Simulation summary

Q: What does r2SCAN+U+rVV10 give for tetragonal Br6MoV (P4_2/m, #84)?
A: The maximum local magnetic moment is 2.27 μ_B, the μ0M is 0.00 T and the FM stabilisation energy against the most favourable competing order is -41 meV per magnetic atom.

Task: estimate the r2SCAN+rVV10 result for orthorhombic CsFeO2 (Ima2, #46).
Answer: maximum local magnetic moment 3.47 μ_B, μ0M 0.00 T and FM stabilisation energy against the most favourable competing order -501 meV per magnetic atom
Experimentally, CsFeO2 (Pbca) has an ordered moment of 3.9 μB (for Fe, neutron powder diffraction).